Simulation summary

Formula, Symmetry, System, observed, Theory, Result
calcite-type AlBO3, R-3c, "Zn substituting for B, 1 in 8", -, DFT (PBE), substitution energy E_sub 6.3 eV
TaNbN2, Imm2, "(100) surface, 4.4 Å film", -, WC, workfunction 3.6 eV
Si3Ge, Cc, "(010) surface, 13.4 Å film, hydrogen-capped", -, PET-OMAD-S (machine-learned potential), E_surf with the bulk solid and H₂ molecules as reference states 0.163 J/m^2
rutile TiO₂, -, -, "a = 4.594 Å (rutile), density = 4.17 g/cm³ (rutile, given as specific gravity)", r2SCAN meta-GGA, a-axis lattice constant 4.597 Å; lattice parameter c 2.954 Å; crystallographic density Dx 4.250 g/cm^3; ⟨dNN⟩ 1.948 Å; min. internuclear distance 1.948 Å